[B3LYP] Li2NbBiO6 (R3): calculated smallest direct gap = 3.267 eV
[SevenNet-l3i5 (machine-learned potential)] Sc3InO6 (Cm) (remark: without LO-TO splitting): highest optical phonon frequency at Γ = 637 cm⁻¹
[B3PW91] Cd4SSeTe2 (Pm), ε_biax = -3% in the (001) plane: calculated band gap = 1.2 eV
[WC] GaN (P6_3/mmc): energy difference ΔE with respect to the wurtzite phase = 575.0 meV/atom
[PET-OMAD-S (machine-learned potential)] tetragonal SiS2: average volume per atom = 22 Å^3/atom [expt.: volume = 21.34 Å³/atom (diffraction)]
[PBEsol] InRbS2 (P6_3/mmc): formation energy from the elements = -0.9 eV atom⁻¹
[rVV10] 1T-TiTe2 (P-3m1): wavenumber of the lowest-lying optical phonon at the Brillouin zone centre (negative if imaginary) = 94.87 cm⁻¹
[HSE06@PBE] SiO2 (I41/amd): calculated smallest direct gap = 9.162 eV [expt.: SiO2 (P42/mnm): optical gap = 8.75 eV (single crystal, 290 K, optical absorption threshold)]
[PBEsol] CsGeI2Br (P4/mmm): formation energy from the elements = -1.1 eV atom⁻¹
[PBEsol] anatase (TiO2), ε_biax = -2% in the (110) plane: wavenumber of the lowest-lying optical phonon at the Brillouin zone centre (negative if imaginary) = 139.4 cm⁻¹
[PBE] AlGa3O6 (R3), -1% biaxial strain in the (0001) plane: lattice constant a = 4.946 Å, lattice parameter c = 13.58 Å, density = 5.752 g/cc, nearest-neighbor distance averaged over all atoms = 1.915 Å, smallest first-neighbour distance of aluminum = 1.886 Å, d_max from Al to its first coordination shell = 1.978 Å
[MACE-MPA-0+D3(BJ) (machine-learned potential)] Be2HgZn3S6 (P3m1): compression modulus = 80 GPa